formula & symmetry & case & experimental value & theory & calculated minimum vertical band gap [eV] \\
\hline
AlBP$_{2}$ & P-4m2, tetragonal & - & - & PBE0 & 2.250 \\
cubic antiperovskite potassium auride oxide & - & - & - & PBEsol & 0.536 \\
wurtzite zinc sulphide & P6$_{3}$mc, hexagonal & -0.5% uniaxial strain along [0001] & unstrained ZnS (2H, P63mc): band gap = 3.91 eV (2 K, gap at Gamma) & r2SCAN & 2.924 \\
rutile SnO2 & P42/mnm & at 8 GPa & SnO2 (P42/mnm): band gap = 3.7 eV (n-type) & HSE06@PBE & 3.151 \\
rhombohedral BaTiO3 & R3m & at 5 GPa & BaTiO3 (tetragonal, P4mm) at ambient pressure: smallest direct gap = 3.13 eV (single crystal, 298 K, from k^2 extrapolation, optical absorption edge) & HSE06 & 3.571 \\
TlSe-type thallium indium diselenide & - & - & smallest direct gap = 1.36 eV (TlSe type, single crystal, forbidden direct transition fit, optical absorption) & WC & 0.525 \\
AlBN2 & R3m & +1% uniaxial strain along [0001], other dimensions held & - & PBE0@PBE & 5.982 \\
HfSnSe$_{4}$ & I-4, tetragonal & on the lattice of HfSnS4 & - & HSE06@PBE & 2.117 \\
zinc-blende boron phosphide & F-43m, cubic & - & BP (F-43m): smallest direct gap = 4.25 eV (film, photo- and electroreflectance) & PBE0 & 5.112 \\
MgO & Fm-3m & - & band gap = 7.6 eV & GW (G0W0 from PBE) & 7.225 \\
VCoSi & F-43m, cubic & - & - & PBEsol & 0.999 \\
wurtzite zinc selenide & P6$_{3}$mc, hexagonal & at 2 GPa & ZnSe (wurtzite, P63mc) at ambient pressure: band gap = 2.83 eV (300 K, direct) & HSE06@PBE & 2.569 \\
Cd3STe2 & I-4m2 & - & - & HSE06@PBE & 1.305 \\
CdZn$_{2}$S$_{3}$ & I-4m2, tetragonal & - & - & PBEsol & 1.562 \\
lanthanum oxytelluride (La$_{2}$O$_{2}$Te) & I4/mmm, tetragonal & +4.5% biaxial strain in the (001) plane, other dimensions held & - & PBE & 2.170 \\
rock-salt sodium chloride & Fm-3m, cubic & at 6 GPa & NaCl (Fm-3m) at ambient pressure: band gap = 9.0 eV & GW (G0W0 from PBEsol) & 8.680 \\